CSe2 (Cmce, No. 64), at p = 1 GPa by HSEsol → calculated band gap 2.6 eV
Mg10N4SeS3 (P1, No. 1) by GW (G₀W₀@r2SCAN) → calculated band gap 2.6 eV
LiAgIn2Se4 (Aem2, No. 39) by r²SCAN → calculated band gap 0.2 eV
O1-NiO2, starting from the C2/m structure by HSE06 → calculated band gap 2.3 eV
Al4BAs5 (I-4m2, No. 119), fixed Al4BP5 cell by HSE06 → calculated band gap 1.4 eV
Cu2ZnO4 (I41/a), +2.4% biaxial strain in the (001) plane by LDA → calculated band gap 0.4 eV
Bi2Te3O10 (C2/c, No. 15) by LDA → calculated band gap 2.7 eV
Fe2Co7Pd3 (Cm) by HSE06 → calculated band gap 0.0 eV
Sn4Ge4SeSTe6 (Pm, No. 6), +1% biaxial strain parallel to (001) by HSE06 → calculated band gap 0.7 eV
Ca2RuNbO6 (C2/m, No. 12) by r²SCAN → calculated band gap 0.0 eV
Cs2Rb2KCuSb2 (R-3m, No. 166), +2% biaxial strain parallel to (10-10) by vdW-DF-cx → calculated band gap 0.6 eV
MnCo4Pd4 (I4/mmm, No. 139), fixed MnCo4Ni4 cell by PBEsol+DMFT → calculated band gap 0.0 eV
Mg5Pd4Pt (P4/mmm, No. 123), shear strain of +2.25% between the [100] and [001] directions by HSE06 → calculated band gap 0.0 eV
Ge6Si3C (R3m), +2.4% biaxial strain in the (0001) plane by vdW-DF3-opt1 → calculated band gap 0.0 eV
Mg2AgF5 (Cmcm), +1% biaxial strain in the (001) plane by r²SCAN → calculated band gap 2.8 eV
Ge6H22N2O6P2 (P2_1/c, No. 14) by HSE06+D3(BJ) → calculated band gap 4.8 eV
Cs3TaO2S2 (Imm2, No. 44) by DSH → calculated band gap 5.6 eV
InS (Pnnm, No. 58), +3% [100] uniaxial strain by HSE06 → calculated band gap 2.7 eV; vs experiment: unstrained InS (Pnnm): band gap = 1.9 eV (single crystal, 300 K, optical measurements)
Ga4P3Bi (I-42m, No. 121) by HSE06 → calculated band gap 1.3 eV
La2Ir3CuGa4 (P-4m2, No. 115) by HSE06 → calculated band gap 0.0 eV
HfTa6P4 (P-6m2) by r²SCAN → calculated band gap 0.0 eV
ScAl4N5 (Immm, No. 71) by MGGAC → calculated band gap 2.5 eV; vs experiment: Al0.8Sc0.2N (alloy, P63mc): band gap = 5.0 eV (film, absorption edge from spectroscopic ellipsometry)
LuInSn2 (P4/nmm, No. 129) by HISS+SOC → calculated band gap 0.0 eV
Sn2MoSe2Te4 (P3m1) by LDA → calculated band gap 0.0 eV